Simulation summary

NiSi2 (Fm-3m), +1.5% shear strain between [001] and [110]
functional: LDA
remark: without LO-TO splitting
top zone-centre optical mode: 341 1/cm

In4PSb3 (P3m1), +1.6% biaxial strain in the (0001) plane, other dimensions held
functional: r2SCAN
DOS within ~0.2 eV of EF: 0.038 states/eV per atom

cubic CsSnI3 (Pm-3m)
functional: PBEsol
atomic volume: 46 A^3/atom
experiment: CsSnI3 (Pnma): volume 43.59 Å³/atom (300 K, diffraction)

BeBrCl (Ima2), +2% uniaxial strain along [001]
functional: r2SCAN+D3(BJ)
atomic volume: 24 A^3/atom